Simulation summary

[r2SCAN] VCoGa2 in P4/mmm: lowest optical phonon at the zone centre (negative if imaginary) = 160.2 cm⁻¹
[HISS] AlInGa2P3As in Cm: calculated band gap = 2.36 eV
[SCAN+rVV10] TaRuIrCo in Pmmm: volume = 13.4 Å³/atom
[HSE06] Sr3PbSe4 in Pmmm: calculated band gap = 2.58 eV
[PBEsol] Lu2AuZn in Pm: lowest optical phonon at the zone centre (negative if imaginary) = 69.05 cm⁻¹
[rVV10] PoTeSe4 in P2/m, +1.8% shear strain between [100] and [010] (remark: without LO-TO splitting): highest zone-center phonon = 195 cm-1
[r²SCAN+D3(BJ)] LuSb2O4Cl in P4/mmm, under biaxial strain of +2.4% in the (100) plane: lowest optical phonon at the zone centre (negative if imaginary) = 63.40 cm⁻¹, mean electronic relative permittivity = 5.442, long-wavelength refractive index (mean over directions) = 2.333
[MACE-MPA-0 (machine-learned potential)] Hf2CrMn3 in R-3m, uniaxially strained by -0.75% along [1-100]: lowest optical phonon at the zone centre (negative if imaginary) = 128.2 cm⁻¹
[vdW-DF2] Ag2Cu2InSn in I4mm: density of states within about 0.2 eV of the Fermi level = 0.411 states/eV per atom
[r2SCAN] SrPt2In2 in I4/mmm: resistivity times mean free path, ρλ (along c) = 15.08 10⁻¹⁶ Ω m²
[LDA] ScSbSe3 in P2_1/m, uniaxially strained by -1% along [100]: energy relative to the unstrained cell = 0.628 meV/atom, uniaxial stress, positive in tension = -0.809 GPa
[optB86b-vdW+U] nickel dioxide (NiO2) in P6_3mc, under biaxial strain of +1.5% in the (0001) plane: volume = 9.8 Å³/atom
[PBEsol] SrMg3La2 in P4/mmm: bulk modulus = 30 GPa
[vdW-DF-C09] SrCaO2 in I4_1/amd: electron effective mass = 0.52 m_e
[MACE-MPA-0 (machine-learned potential)] Ti6Zn2C in P-62m: formation energy = -0.24 eV/atom
[PBEsol] RbNbTe3 in Cmc2_1: density = 5.687 g/cm³, mean distance to the nearest neighbour = 2.867 Å, lattice constant a = 7.877 Å, lattice constant b = 13.17 Å, lattice constant c = 6.319 Å, mean distance from the Te site to its first shell of neighbours = 2.763 Å
[LDA] SrAu2Al3 in P6/mmm: density of states within about 0.2 eV of the Fermi level = 0.324 states/eV per atom
[PBEsol+SOC] Co4AlIn2Ge in Pmmm: magnetic moment = 0.24 μB/atom
[HSE06] InVO4 in Cmcm, +1.5% biaxial strain in the (100) plane, other dimensions held: calculated smallest direct gap = 4.685 eV
[HSE06] LiBa2CuAs2 in P-6m2 (remark: doubtful): electron effective mass = 0.65 m_e
[PET-MAD-S 1.6 (machine-learned potential)] InGa4P2Sb3 in R3m, external pressure of 4 GPa: lowest optical phonon at the zone centre (negative if imaginary) = 33.35 cm⁻¹
[r2SCAN] TaWMo4 in P-3m1: resistivity from phonons at 300 K (in the basal plane) = 5.019 μΩ cm, resistivity from phonons at 300 K (along c) = 4.581 μΩ cm, electron-phonon coupling constant λ = 0.266, electrons' mean free path at 300 K = 18.10 nm
[TASK] Ag4TiSe4 in I-42m: electron effective mass = 2.22 m_e
[vdW-DF2] scheelite-type CaMoO4 in I41/a: volume = 13.9 Å³/atom [expt.: volume = 12.99 Å³/atom (298 K, diffraction)]
[HSE06] Al4Se3S2 in C2/m: calculated band gap = 0.00 eV
[GFN1-xTB (tight binding)] Si in Ia-3, +3% uniaxial strain along [001]: volume = 20.5 Å³/atom [expt.: unstrained Si (Ia-3): volume = 18.26 Å³/atom (diffraction)]
[CAM-B3LYP] Sr2AgAuO4 in C2/m: elastic Debye temperature = 303.4 K
[PBEsol] Ti6AgGa in P-6m2: volume = 16.1 Å³/atom
[r²SCAN+D4] InAlPSb in Pmm2: volume = 27.0 Å³/atom
[PET-OMAD-S (machine-learned potential)] Ti2NbAl5 in Pmmm: formation energy = -0.40 eV/atom
[optPBE-vdW] PtAu3 in P-6m2: volume = 17.6 Å³/atom
[r2SCAN] ZnS in P3m1, +1% biaxial strain in the (11-20) plane: static dielectric constant = 8.7 [expt.: unstrained ZnS (F-43m): static permittivity = 8.9 (300 K, oscillator fit to infrared reflectivity)]